First-principles data

Task: estimate the r2SCAN+U result for tetragonal MnO2 (#87) (face: (1 1 0)).
Answer: OER overpotential 0.86 V, ΔG(OH* → O*) 2.09 eV and ΔG(*OH) 1.71 eV

Q: What does derived from HSE06, and from the study of doping limits (r2SCAN+rVV10, against HSE06's band edges) give for MgCd2ZnTe4 (I-4)?
A: The energy difference between the n-type and p-type doping limits is 2.06 eV.

Task: estimate the HSE06 hybrid DFT result for monoclinic SrPbCdO4 (#10).
Answer: magnetic moment per atom 0.0 μB/atom

Task: estimate the r2SCAN meta-GGA result for the (100) facet of orthorhombic TiCu3 (#59).
Answer: electron work function 4.6 eV

Task: estimate the r2SCAN meta-GGA result for Mn24Fe5 (Fmm2).
Answer: V/N 14 Å3/atom

Q: What does HSE06 hybrid DFT give for Tb2Zr2O7 (Fd-3m) (remark: 4f levels left out)?
A: The calculated smallest valence-to-conduction band separation at the same k-point is 4.58 eV and the calculated band gap including spin-orbit coupling is 4.53 eV.

Q: What does r2SCAN meta-GGA give for the (121) facet of orthorhombic Y2InGaGe (#26)?
A: The surface formation energy is 1.1 J m⁻².

Q: What does r2SCAN meta-GGA give for tetragonal SrAgTeF (#129)?
A: The bulk modulus is 52 GPa.

Q: What does r2SCAN+rVV10 give for orthorhombic InAsSe (#62)?
A: The energy of exfoliation is 21.8 meV Å⁻², the depth of the highest occupied state below the vacuum level in an isolated layer is 5.563 eV, the isolated-layer net areal moment density m/A is 0 μB per nm², the calculated difference between the minimum direct gap and the fundamental band gap of the freestanding monolayer is 0.00 eV and the calculated bulk-to-monolayer band-gap widening is 0.50 eV.

Q: What does r2SCANh give for orthorhombic Sn7GeO16 (#71) (no spin)?
A: The ΔHf is -1.8 eV atom⁻¹.

Q: What does r2SCAN+rVV10 give for hexagonal KZnAs (#194)?
A: The V/N is 26 Å3/atom.
When it is measured, the volume is 26.43 Å³/atom (diffraction).

Q: What does HSE06 hybrid DFT give for hexagonal Gd6NiTe2 (#189)?
A: The calculated band gap Eg is 0.0 eV.

Q: What does r2SCAN meta-GGA give for F_i in rhombohedral IrO3 (#167)?
A: The change in total magnetization of the cell upon insertion of one F atom is 0.49 μ_B.

Task: estimate the the study of doping limits (r2SCAN+rVV10, against HSE06's band edges) result for SbAsSe3 (Pnma).
Answer: upper limit of the Fermi level under n-type doping, measured down from the CBM 0.754 eV and p-type Fermi-level pinning energy above the valence-band maximum 0.27 eV

Task: estimate the r2SCAN+rVV10 result for rhombohedral Gd2SBr2 (#166).
Answer: ΔHf -2.1 eV atom⁻¹

Task: estimate the r2SCAN+rVV10 result for tetragonal CaAgBi2 (#129).
Answer: ΔHf -0.4 eV atom⁻¹

Task: estimate the r2SCAN meta-GGA result for tetragonal BeGeN2 (#122).
Answer: ΔHf -0.8 eV atom⁻¹

Q: What does r2SCAN meta-GGA give for the (10-14) surface of RbLuSe2 (R-3m)?
A: The surface formation energy is 0.3 J m⁻².

Q: What does r2SCAN meta-GGA give for the (001) surface of Y2Pd3Au4 (Cmcm)?
A: The electron work function is 4.6 eV.

Task: estimate the r2SCAN meta-GGA result for hcp Fe (#194).
Answer: V/N 12 Å3/atom
Measurements on Fe (Im-3m) find a volume of 11.64 Å³/atom (10 K, diffraction).

Q: What does r2SCAN meta-GGA give for the (021) facet of orthorhombic Hf3CP (#63)?
A: The surface formation energy is 2.2 J m⁻².

Q: What does the study of adsorption in HSE06+D4 (starting from r2SCAN+rVV10's structures) give for the (10-10) facet of hexagonal La3MnGaSe7 (#173)?
A: The ΔE_ads of H (HSE06-D4) is 0.56 eV.

Q: What does HSE06 hybrid DFT give for hexagonal LiZnSb?
A: The calculated smallest valence-to-conduction band separation at the same k-point is 1.06 eV and the calculated band gap including spin-orbit coupling is 0.79 eV.

Q: What does r2SCAN meta-GGA give for double perovskite NaLa2IrO6?
A: The modulus of elasticity in shear is 50 GPa and the elastic modulus is 132 GPa.